Calculated properties

r2SCAN run on tetragonal Ca2Pb2Te3S (space group No. 139) finished: V/N = 32 A^3/atom
r2SCAN run on NiAs-type MoN (space group P63/mmc) finished: V/N = 10 A^3/atom; vs experiment: MoN (P63mc): volume = 10.01 Å³/atom (diffraction)